Ni2Co2RuSi10 (R3m), ε = +3% along [1-100], all other strain components zero; PET-OMat-S (machine-learned potential); E(ε) − E(0) 7.301 meV per atom; σ_uniaxial (tensile > 0) 5.680 GPa
AlGa2In3P6 (Cm), -1% uniaxial strain parallel to [100]; PBEsol; effective mass of electrons 0.12 m0
Ga5InP3As3 (P3m1), pressurized to 1.5 GPa; WC; effective mass of electrons 0.04 m0
CoIr (R-3m), +2.4% uniaxial strain parallel to [11-20]; PET-OMat-S (machine-learned potential); volume per atom 13.1 Å³/atom
Mo3WS3Te5 (Pm), (001) biaxial strain, ε = +0.8%; HSE06@PBE; calculated electronic band gap 1.12 eV
CoNa5SO2 (P4/mmm); revTPSS; magnetic moment 0.22 μ_B/atom
CuCrS2 (copper chromium disulfide) (R3m), (0001) biaxial strain, ε = +2%; PBEsol; highest spin magnetic moment among all atomic sites 2.845 μ_B; E(ε) − E(0) 5.867 meV per atom; mean in-plane stress σ∥ (positive = tensile) 3.100 GPa [measured: unstrained CuCrS2 (R3m): ordered moment = 2.37 μB (for Cr, by neutron diffraction)]
LaAlO3 (lanthanum aluminate) (I4/mcm), -1% uniaxial strain parallel to [001]; PET-MAD-S 1.6 (machine-learned potential); E(ε) − E(0) 0.860 meV per atom; σ_uniaxial (tensile > 0) -2.634 GPa
cubic perovskite NbCaO3; MACE-MPA-0 (machine-learned potential); K0 191 GPa
Ge3N4 (germanium nitride) (P31c), -2.25% uniaxial strain parallel to [1-100]; PET-OMAD-S (machine-learned potential); volume per atom 12.3 Å³/atom
LaLuO3 (R-3c); r2SCAN; calculated electronic band gap 4.35 eV [measured: LaLuO3 (perovskite, Pnma): optical gap = 5.6 eV]
ordered Cd0.25Hg0.75Se (P-43m), (001) biaxial strain, ε = -1.5%; PBEsol; E(ε) − E(0) 1.556 meV per atom; mean in-plane stress σ∥ (positive = tensile) -0.587 GPa
V2Hf2Si3Ge (Pm), (001) biaxial strain, ε = +0.8%; r2SCAN; longest center-to-vertex distance in the V coordination polyhedron 2.897 angstrom; strain component in the direction normal to (001) -0.796 %
Pb2SbVO6 (P4/mmm); PBEsol; formation enthalpy -1.54 eV/atom
tetrataenite (FeNi); PBE; volume per atom 11.3 Å³/atom [measured: volume = 11.49 Å³/atom (diffraction)]
HfTi2CN2 (Imm2); PET-OMAD-S (machine-learned potential); volume per atom 10.3 Å³/atom
InScO3 (C2/m), +3% biaxial strain in the (010) plane; PET-OMAD-S (machine-learned potential); E(ε) − E(0) 19.12 meV per atom; mean in-plane stress σ∥ (positive = tensile) 7.931 GPa
ordered Mg0.25Zn0.75O (Amm2), +2.25% uniaxial strain parallel to [001]; LDA; E(ε) − E(0) 2.145 meV per atom; σ_uniaxial (tensile > 0) 2.578 GPa
4H-SiC (P63mc), +1.5% biaxial strain in the (0001) plane; PET-OMat-S (machine-learned potential); volume per atom 10.8 Å³/atom [measured: unstrained SiC (24-layer polytype, R3m): volume = 10.37 Å³/atom (diffraction)]
ordered Si3.5Ge1.5C2 (Imm2), (001) biaxial strain, ε = -3%; PBEsol; lattice constant a 3.191 angstrom; unit-cell parameter b 23.25 angstrom; unit-cell parameter c 5.106 angstrom; density 4.056 g/cm^3; nearest-neighbor distance averaged over all atoms 1.993 angstrom; minimum distance from Ge to its nearest neighbors 2.288 angstrom
MoSnS4 (P-6m2), (0001) biaxial strain, ε = +1%; GW (G0W0@PBE); calculated electronic band gap 0.40 eV
CuGaO2 (copper gallium oxide) (P4mm); PBE+D3(BJ); lowest zone-centre optic mode frequency (negative when imaginary) 88.52 cm⁻¹
SnPb6S7 (R-3); PBE; Voigt–Reuss–Hill shear modulus 30.58 GPa; polycrystalline Young's modulus (Hill) 76.87 GPa; C11 91.47 GPa; C12 27.40 GPa; C13 39.38 GPa
4H-germanium carbide (P63mc), initial structure: P63mc, variant 2; HSE03; calculated electronic band gap 2.78 eV
SbBiSe2Te (R3m); r2SCAN+D3(BJ); mh* (harmonic average over directions) 0.374 m0; Voigt–Reuss–Hill shear modulus 20.55 GPa; polycrystalline Young's modulus (Hill) 51.09 GPa; C11 83.02 GPa; C12 22.95 GPa
KNa2S3 (Amm2); PBE; formation enthalpy -0.85 eV/atom
Se2S (C2), (001) biaxial strain, ε = -2%; PET-OMAD-S+D3(BJ) (machine-learned potential) (remark: doubtful: it relaxed to a cell whose proportions differ from the given one's by over 8%); E(ε) − E(0) 1.796 meV per atom; mean in-plane stress σ∥ (positive = tensile) -0.726 GPa
V2CuAs2O10 (P21/c); r2SCAN; highest spin magnetic moment among all atomic sites 1.020 μ_B
NbNaS2 (P63/mmc), (0001) biaxial strain, ε = -1.5%; GW (G0W0@PBE); calculated minimum direct band gap 1.814 eV
PtMnAs (F-43m); PET-OMat-S (machine-learned potential); Voigt–Reuss–Hill shear modulus 27.67 GPa; polycrystalline Young's modulus (Hill) 76.75 GPa; C11 139.5 GPa; C12 100.2 GPa; C44 34.78 GPa; ν_VRH 0.387
ordered In0.75Al0.25N (P3m1); SevenNet-l3i5 (machine-learned potential); C44 49.90 GPa; ν_VRH 0.318; HV (empirical estimate) 8.718 GPa; aggregate compressional wave velocity VP 5.981 km s⁻¹; S-wave velocity of the polycrystalline material 3.092 km s⁻¹; elastic Debye temperature θD 420.8 K
Ti5Hf2N7 (Immm), (001) biaxial strain, ε = -3.6%; GFN1-xTB (tight binding); volume per atom 9.2 Å³/atom